Computed values

Calculations on CuHgSeI in Pmma with HSE06+D3 yield a computed minimum vertical gap between the valence and conduction bands of 1.91 eV, a computed electronic band gap Eg with SOC included of 1.80 eV, a crystal density of 7.25 g/cm3 and an energy relative to the most stable decomposition products of 14 meV atom⁻¹.
With HSE06 hybrid DFT, we obtain for YBiMgGeO6 in P21 a computed minimum vertical gap between the valence and conduction bands of 4.87 eV, a crystal density of 7.23 g/cm3 and an energy relative to the most stable decomposition products of 77 meV atom⁻¹.
With HSE06 hybrid DFT, we obtain for NaGeTaO5 in C2/c, #15 a computed minimum vertical gap between the valence and conduction bands of 5.16 eV and a computed electronic band gap Eg with SOC included of 5.14 eV.
Calculations on NF7C in R3m, #160 with HSE06+D3 yield a computed minimum vertical gap between the valence and conduction bands of 9.27 eV, a crystal density of 1.70 g/cm3 and an energy relative to the most stable decomposition products of 4 meV atom⁻¹.
Calculations on Dy6SbO12 in R-3 with HSE06 hybrid DFT (remark: 4f levels left out) yield a computed minimum vertical gap between the valence and conduction bands of 1.59 eV.
With HSE06 hybrid DFT, we obtain for TaBO4 in I41/a, #88 a computed minimum vertical gap between the valence and conduction bands of 4.92 eV, a crystal density of 8.78 g/cm3 and an energy relative to the most stable decomposition products of 223 meV atom⁻¹. When TaBO4 (behierite, I41/amd) is measured, the density is 7.86 g/cm³.
With r2SCAN+U, we obtain for CuNb2O6 in P21/c a computed minimum vertical gap between the valence and conduction bands of 1.93 eV and a computed electronic band gap Eg with SOC included of 1.93 eV. As measured, CuNb2O6 (phase not stated) has a band gap of 1.9 eV (powder, p-type, solution combustion synthesis, calcined at 600 C).
Calculations on Ga2InTlP4 in I-4, #82 with HSE06 hybrid DFT yield a computed minimum vertical gap between the valence and conduction bands of 1.44 eV, a computed electronic band gap Eg with SOC included of 1.40 eV, a crystal density of 5.22 g/cm3 and an energy relative to the most stable decomposition products of 63 meV atom⁻¹.
With PBE0, we obtain for HfO2 in C2/m, #12 a computed minimum vertical gap between the valence and conduction bands of 6.65 eV, a computed electronic band gap Eg with SOC included of 6.65 eV, a crystal density of 8.91 g/cm3 and an energy relative to the most stable decomposition products of 69 meV atom⁻¹. When HfO2 (monoclinic, P21/c) is measured, the smallest direct gap is 5.61 eV (powder, 300 K, diffuse reflectance) and the band gap is 6.0 eV (approximate). When HfO2 (phase not stated) is measured, the density is 10.2 g/cm³.
With HSE06 hybrid DFT, we obtain for Sn2BeZnCs4Te8 in Cc, #9 a computed minimum vertical gap between the valence and conduction bands of 1.16 eV.
Calculations on In2PO4F in Pna21, #33 with HSE06 hybrid DFT yield a computed minimum vertical gap between the valence and conduction bands of 3.65 eV, a crystal density of 4.54 g/cm3 and an energy relative to the most stable decomposition products of 15 meV atom⁻¹.
Calculations on PdS2 in C2/c, #15 with HSE06 hybrid DFT yield a computed minimum vertical gap between the valence and conduction bands of 1.43 eV.
With HSE06 hybrid DFT, we obtain for half-Heusler PbNiTi in F-43m, #216 a computed minimum vertical gap between the valence and conduction bands of 1.48 eV.
Calculations on CdBeSe2 in I-42d with HSE06 hybrid DFT yield a computed minimum vertical gap between the valence and conduction bands of 2.78 eV, a computed electronic band gap Eg with SOC included of 2.66 eV, a crystal density of 5.23 g/cm3 and an energy relative to the most stable decomposition products of 35 meV atom⁻¹.
Calculations on LaSbSiO6 in P6322, #182 with HSE06 hybrid DFT yield a computed minimum vertical gap between the valence and conduction bands of 6.01 eV.
Calculations on chalcopyrite ZnSiSb2 with r2SCAN meta-GGA yield a computed minimum vertical gap between the valence and conduction bands of 0.95 eV.